Simulation summary

At the PBEsol level, trigonal GeSn4C (P3m1) shows a mean atomic volume of 27 Å³ per atom. According to PW91, L12 Pt3Fe (Pm-3m) (remark: not the ground state) has a mean atomic volume of 15 Å³ per atom. When it is measured, the volume is 14.42 Å³/atom (diffraction). According to PET-OMat-S (machine-learned potential), monoclinic HfRu2IrO8 (hafnium ruthenium iridium oxide) (C2/m) has a bulk modulus K of 231 GPa. At the PBEsol level, hexagonal intermetallic NiAgSn2Al2 (P-6m2) shows a D(E) averaged from about 0.2 eV below to about 0.2 eV above E_F of 0.371 states/eV per atom. At the EAM (force field) level, hcp Ru (P63/mmc) (at 10 GPa) shows a mean atomic volume of 13 Å³ per atom. In the lab, Ru (P63/mmc) at ambient pressure shows a volume of 13.57 Å³/atom (diffraction). According to PET-OMat-S (machine-learned potential), trigonal ZrTi2N3 (zirconium titanium nitride) (P-3m1) (P-3m1 order with 17% unlike pairs) has a mean atomic volume of 10 Å³ per atom. According to PBE0@PBE, rhombohedral ordered Ga0.5Al0.5Sb (R3m) has a theoretical minimum direct energy gap of 1.096 eV. At the PBEsol level, tetragonal KCsClI (P4/mmm) (at 1 GPa) shows an electron effective mass of 0.39 m₀. At the PBEsol level, SiCO4 (P2) (-1.2% biaxial strain in the (010) plane) shows a first-shell C bond distance (max.) of 1.426 Å and a lattice strain Δd/d_0 of the (010) planes of 0.784 %. According to r2SCAN, Cu12Sn3Sb (Pmm2) has a first-shell Cu bond distance (max.) of 3.049 Å. According to LDA, rhombohedral PbSnP2 (lead tin phosphide) (R3m) has a theoretical minimum direct energy gap of 0.607 eV. According to bond-order (force field), rhombohedral Cd6Se5Te (R3) has a lowest ω_opt(Γ) (< 0 if imaginary) of 47.70 cm-1. According to AM05, zinc blende chromium monoantimonide has a net magnetic moment μ of 1.5 μ_B/atom. At the r2SCAN level, In5AsSb4 (R3m) (remark: doubtful) shows a D(E) averaged from about 0.2 eV below to about 0.2 eV above E_F of 0.020 states/eV per atom. According to PBEsol, Cu2SiO4 (I41/amd) has a theoretical electronic band gap of 0.0 eV. According to PBE0@PBE, wurtzite zinc(II) sulfide (P6_3mc) (+1.2% shear strain between [11-20] and [1-100]) has a theoretical minimum direct energy gap of 3.931 eV. In the lab, unstrained ZnS (2H, P63mc) shows a band gap of 3.91 eV (2 K, gap at Gamma). According to GW (G0W0 from PBE), rutile titanium(IV) oxide (+1% uniaxial strain along [100]) has a theoretical minimum direct energy gap of 3.269 eV. In the lab, unstrained TiO2 (rutile, P42/mnm) shows a smallest direct gap of 3.2 eV. According to r2SCAN, orthorhombic Sn2Si3CGe4 (Imm2) (+2% biaxial strain in the (001) plane) has a mean atomic volume of 22 Å³ per atom. According to CHGNet 0.3.0 (machine-learned potential), WMoO6 (P4cc) (-0.5% biaxial strain in the (100) plane) has a lowest ω_opt(Γ) (< 0 if imaginary) of -118.8 cm-1. At the PBE level, Ba2TiPbO6 (Fm-3m) shows a theoretical minimum direct energy gap of 1.438 eV. At the r2SCAN level, a sheet of ZrBr2 (on the lattice of ZrI2) shows a mean nearest-neighbour (NN) spacing of 2.782 Å, a distance between the outermost atomic planes of 3.936 Å and an average distance from the Br site to its 3 nearest neighbors of 2.857 Å. At the PBEsol level, orthorhombic intermetallic WMo2 (Fmmm) shows a lattice parameter a of 3.138 Å, a cell parameter along the b axis of 4.439 Å, a lattice constant c of 13.30 Å, a volumetric mass density of 13.47 g/cm³, a mean nearest-neighbour (NN) spacing of 2.711 Å and a shortest Mo–neighbor distance in the first coordination shell of 2.707 Å. According to PBE, CdZnW2O8 (P2) (+3% biaxial strain in the (010) plane) has a theoretical minimum direct energy gap of 3.015 eV. According to PBEsol, monoclinic GaAlO3 (-1.6% uniaxial strain along [100]) has an electron effective mass of 0.31 m₀.